NaH [P63/mmc] by HSE06 -> calculated band gap Eg 3.44 eV
orthorhombic PtSi [Pnma], +3% biaxial strain parallel to (100) by PBEsol -> volume 15.4 Å³/atom; vs experiment: unstrained PtSi (Pnma): volume = 14.95 Å³/atom (diffraction)
GaAl4Sb5 [Cm] by PET-OMat-S+D3(BJ) (machine-learned potential) -> lowest optical-branch frequency at the BZ center (negative for an imaginary mode) 51.58 cm^-1
CsKNaH2F [I4mm] by PBEsol -> εs 14.6